Calculated properties

Calculations on trigonal ordered InP0.5As0.25Sb0.25 in P3m1 with r²SCAN yield a density of 5.195 g/cm³, a mean distance to the nearest neighbour of 2.614 Å, a lattice constant a of 4.315 Å, a lattice constant c of 14.23 Å and a mean distance from the In site to its 4 nearest neighbours of 2.654 Å.

With PET-MAD-S 1.6 (machine-learned potential), we obtain for Rb2LiNF6 in Fm-3m a volume of 13.0 Å³ per atom.

With GGA-PBEsol, we obtain for Be2Sn2P3Bi in C2 (remark: without LO-TO splitting) a highest zone-center phonon frequency of 576 cm⁻¹.

With BEEF-vdW, we obtain for cubic PdAgZnAl in F-43m a density of states within about 0.4 eV of the Fermi level of 0.276 states/eV per atom.

Calculations on monoclinic PbSn5Te6 in C2/m with HSE06 (remark: doubtful: it includes the strain energy of another functional's geometry) yield a formation energy of -0.30 eV per atom.

Calculations on Sc2TiGe in Cmcm (on the lattice of TiNb2Ge) with LDA+SOC yield a density of states within about 0.2 eV of the Fermi level of 1.512 states/eV per atom, a largest spin moment on one atom of 0.728 μB and a largest orbital moment on one atom, in size of 0.009 μB.

Calculations on ZnV2O4 in I41/amd (+2% biaxial strain in the (100) plane) with HSE06 yield a largest spin moment on one atom of 1.828 μB. Experimentally, unstrained ZnV2O4 (I41/amd) has an ordered moment of 0.65 μB (for V, 1.8 K, neutron powder diffraction).

With HSE06, we obtain for monoclinic ordered Sn0.5Ge0.5S0.5Te0.5 in Pm (under uniaxial strain of -1.5% in the [010] direction) a mean electron effective mass of 0.29 electron masses.

With r²SCAN, we obtain for rhombohedral ZnSc2O in R-3m (fixed MgSc2O cell) an elastic Debye temperature of 405.2 K.

Calculations on orthorhombic K2PdH3Cl in Amm2 with GGA-PBEsol yield a bulk modulus of 12 GPa.

Calculations on monoclinic ordered Cd0.4Hg0.6Te0.1S0.3Se0.6 in Pm with MACE-MPA-0 (machine-learned potential) yield a bulk modulus of 40 GPa.

Calculations on orthorhombic Zr2FeAu in Pmc21 with r²SCAN yield a calculated band gap of 0.00 eV.

Calculations on rhombohedral La2NiAlO6 in R-3 ((10-11)-layered antiferromagnetic order) with HSE06 yield a calculated band gap of 2.24 eV.

Calculations on rhombohedral KPdF6 in R-3m (-3.6% strain along [1-100], no Poisson relaxation) with vdW-DF3-opt1 yield a density of states within about 0.2 eV of the Fermi level of 1.035 states/eV per atom.

With HSE06, we obtain for HfPdAuAl in F-43m a density of states within about 0.2 eV of the Fermi level of 0.330 states/eV per atom, a mean Fermi velocity of 7.388 10⁵ m/s, a shear modulus (Hill average) of 17.74 GPa, a Young's modulus (Hill average) of 51.32 GPa, an elastic constant C11 of 174.9 GPa and an elastic constant C12 of 152.5 GPa.

Calculations on tetragonal La2RhGa4Ge2 in I4/mmm with r²SCAN yield a density of states within about 0.2 eV of the Fermi level of 0.420 states/eV per atom.

Calculations on D022 TaPd3 in I4/mmm with PBEsol+DMFT yield a largest lasting moment of a d shell in the paramagnet of 0.023 μB, a largest instantaneous moment of a d shell of 0.771 μB and a mass enhancement of the quasiparticles of 1.014.

Calculations on Zr3Ni4 in I4/mmm with BEEF-vdW yield a density of states within about 0.2 eV of the Fermi level of 0.873 states/eV per atom.

Calculations on monoclinic CrIr2Te4 in C2/m with HSE12s yield a net magnetic moment of 0.60 μB per atom.

Calculations on trigonal NiAgSn6 in P-3 with GGA-PBEsol yield a density of states within about 0.4 eV of the Fermi level of 0.446 states/eV per atom, a highest zone-centre vibration of the computed cell of 221.1 cm⁻¹ and an energy relative to the R-3 order of 22.23 meV/atom.

With GGA-PBEsol, we obtain for hexagonal ordered Sn2CTe0.5Se0.5 in P-6m2 a volume of 19.8 Å³ per atom.

With SevenNet-0 (machine-learned potential), we obtain for orthorhombic Ca2SmIr in Cmcm a formation energy of -0.38 eV per atom.

With v2-sregTM, we obtain for monoclinic Fe2PdPtTe8 in C2/m (under biaxial strain of -1% in the (001) plane) a net magnetic moment of 0.16 μB per atom.

With PET-OMat-S (machine-learned potential), we obtain for NbRh2 in Fd-3m a longitudinal speed of sound in a polycrystal of 5.968 km/s, a transverse speed of sound in a polycrystal of 3.255 km/s and an elastic Debye temperature of 431.5 K.